Within DFT (PBEsol), a two-dimensional structure of BiInSb4Te9 (+0.8% biaxial strain in its plane) (remark: doubtful) is found to have a VBM depth below vacuum of 5.05 eV.
trigonal Al2AsSb in P3m1 was studied in DFT (PBE) (remark: doubtful), where its average volume per atom equals 26.8 Å³/atom.
Within DFT (PBEsol), rhombohedral RbAsF6 in R-3 is found to have a calculated band-gap energy of 5.19 eV.
orthorhombic SnGeSi2O8 in Cmm2 was studied in DFT (PBEsol), where its maximum distance from Si to its first-shell neighbors equals 1.893 Å.
monoclinic Co3Al5 in Pm was studied in PET-OMat-S (machine-learned potential), where its compression modulus equals 134 GPa.
Within Stillinger-Weber (force field), monoclinic Hg2ZnTe3 in C2 (-1% biaxial strain in the (001) plane) (remark: doubtful: it relaxed to a cell whose proportions differ from the given one's by over 8%) is found to have an average of the two in-plane principal stresses (tension taken as positive) of -0.066 GPa.
Within DFT (PBEsol), monoclinic Zn6S2Se3Te in Cm (-1.2% uniaxial strain along [010]) (remark: doubtful) is found to have a m_h* (harmonic average over directions) of 0.477 m_0.
Within r2SCAN meta-GGA, calcite-type VBO3 in R-3c (+2.4% biaxial strain in the (0001) plane) is found to have a calculated band-gap energy of 0.35 eV.
Within DFT-LDA, rhombohedral YFeO3 in R-3c (on the lattice of YCoO3) (remark: doubtful) is found to have a calculated band-gap energy of 0.00 eV. In experiments on YFeO3 (Pnma), the band gap is 2.6 eV (n-type).
Within DFT (PBE), CdSeO4 in Cmcm (on the lattice of ZnSeO4) is found to have a mean nearest-neighbour (NN) spacing of 1.755 Å and an average of the 6 shortest interatomic distances from the Cd site of 2.242 Å.
Within DFT (PBEsol), Cs4SnGeBr12 in R-3m (+3.38% shear strain between [1-100] and [0001]) is found to have an average electron effective mass of 0.37 m_0.
Within TPSS, Ta3WC4 in C2/c is found to have a near-Fermi-level density of states (DOS, window half-width ≈ 0.4 eV) of 0.313 states/eV per atom.
Within DFT (PBEsol), NbSiAs in P4/nmm is found to have an average volume per atom of 15.9 Å³/atom. In experiments on NbSiAs (P4/nmm), the volume is 16.04 Å³/atom (diffraction).
Within revTPSS, cubic Cu3Ge in Pm-3m (remark: doubtful: it includes the strain energy of another functional's geometry) is found to have a ΔE_f of -0.04 eV per atom.
Within PET-OMat-S (machine-learned potential), tetragonal Zn2CdHgTe4 in P-42m is found to have a softest optical mode frequency at q = 0 (negative if unstable) of 27.29 cm⁻¹.
rhombohedral Li2MnV3O8 in R3m (-1.5% uniaxial strain along [0001]) was studied in DFT (PBE), where its net spin moment equals 0.57 μB/atom.